C3Ge4Si (space group P-43m, #215)
functional: PBE0
calculated bandgap: 1.06 eV

(0 0 1)-oriented Ta surface (space group Pm-3n, #223), 5.9 Å slab
functional: revPBE
calculated bandgap: 0.00 eV
experimental value: bulk Ta (phase not stated): band gap = 0 eV (a metal, no gap)

AlN, (001) film, about 8 Å thick, with Ga for the outermost Al
functional: PW91
calculated bandgap: 0.77 eV

(11-20)-oriented CuPt-ordered AsGa2P surface, 4.0 Å slab
functional: PBE+D3
calculated bandgap: 1.78 eV
experimental value: bulk AsGa2P (alloy, F-43m): band gap = 2.0 eV (300 K)

Ge2O8SiSn (space group Pmmn, #59)
functional: DFT-HSE06
calculated bandgap: 3.76 eV

CsHClF (space group Ima2)
functional: DFT (LDA)
calculated bandgap: 4.88 eV

zinc-blende SeZn
functional: DFT-PBEsol
calculated bandgap: 1.23 eV
experimental value: band gap = 2.7 eV (bulk)

(0 1 0)-oriented C3CaCd2N6 surface (space group C2/m, #12), 5.3 Å slab
functional: PBE0@PBE
calculated bandgap: 4.28 eV

As2GeOSi (space group P2_1, #4)
functional: DFT-HSE06
calculated bandgap: 1.30 eV

PtSeTe, free-standing 2D crystal
functional: DFT-HSE06
calculated bandgap: 1.53 eV

(0 1 0)-oriented Si4VW surface (space group Cmmm, #65), 7.8 Å slab
functional: r2SCAN+rVV10
calculated bandgap: 0.00 eV

(11-20)-oriented wurtzite AsGa surface (space group P6_3mc, #186), 4.1 Å slab
functional: PBE0@PBE
calculated bandgap: 3.21 eV
experimental value: bulk AsGa (phase not stated): band gap = 1.42 eV (298 K, direct, high purity)

Mo2S6W (space group Cm, #8), free-standing 2D crystal, 2 monolayers
functional: PBE+D3(BJ)
calculated bandgap: 1.26 eV

Sb2Te3 (space group R-3m, #166), free-standing 2D crystal, thickness 1 layer
functional: revPBE+D3
calculated bandgap: 0.83 eV
experimental value: bulk Sb2Te3 (rhombohedral, R-3m): band gap = 0.3 eV

(0 1 0)-oriented NiPtSi2 surface (space group Pmn2_1, #31), 10.8 Å slab
functional: PW91
calculated bandgap: 0.00 eV

As2OSi2 (space group Cmc2_1, #36)
functional: DFT-PBE
calculated bandgap: 1.10 eV

LiNa2O6Rh3 (space group C2/m, #12)
functional: r2SCAN0
calculated bandgap: 4.38 eV

NbSSe (space group R3m, #160), free-standing 2D crystal, 3 monolayers
functional: LDA (VWN)
calculated bandgap: 0.00 eV

(11-20)-oriented AsGaInP surface (space group R3m, #160), 8.3 Å slab
functional: HSE06@PBE
calculated bandgap: 1.79 eV

HfSi2N4 (space group Cc)
functional: DFT-PBE
calculated bandgap: 1.86 eV

(11-20)-oriented AlBi2In surface (space group R-3m, #166), 4.3 Å slab
functional: DFT-PBE
calculated bandgap: 0.17 eV

SeTeW (space group R3m, #160), free-standing 2D crystal, 2 monolayers
functional: B3LYP
calculated bandgap: 1.73 eV

Au, (111)-oriented film, thickness ≈ 9 Å, In substituted for the outermost Au
functional: DFT-PBEsol
calculated bandgap: 0.00 eV

(11-20)-oriented Mg2N2Sr surface (space group P-3m1, #164), 7.3 Å slab
functional: DFT-HSE06
calculated bandgap: 1.49 eV

galena (PbS) (space group Fm-3m)
functional: DFT-HSE06
calculated bandgap: 0.79 eV
experimental value: band gap = 0.41 eV (powder, diffuse reflectance)

(11-20)-oriented AgNi surface (space group P-6m2, #187), 5.4 Å slab
functional: DFT-PBEsol
calculated bandgap: 0.00 eV

β-N4Si3
functional: PBE0@PBE
calculated bandgap: 6.49 eV
experimental value: N4Si3 (amorphous): band gap = 5.0 eV (approximate value)

(1 1 0)-oriented chalcopyrite As2MgSn surface, 6.5 Å slab
functional: DFT (LDA)
calculated bandgap: 0.48 eV

(0 0 1)-oriented C54 Si2Ti surface (space group Fddd, #70), 10.7 Å slab
functional: PBE+rVV10L
calculated bandgap: 0.00 eV
experimental value: bulk Si2Ti (Fddd): band gap = 0 eV (a metal, no gap)

(1 1 0)-oriented Ca4O5Zn surface (space group I4/m, #87), 21.1 Å slab
functional: RPBE
remark: doubtful
calculated bandgap: 2.85 eV

3C-CSi (space group F-43m, #216)
functional: B3PW91
calculated bandgap: 2.79 eV
experimental value: band gap = 2.2 eV (β (cubic, diamond-type))

InAlP2 (space group Pmn21), (100) surface, 4.0 Å film
functional: DFT-PBEsol
calculated bandgap: 2.04 eV
experimental value: In0.5Al0.5P (zincblende random alloy, F-43m): smallest direct gap = 2.6 eV (film, low-temperature optical absorption)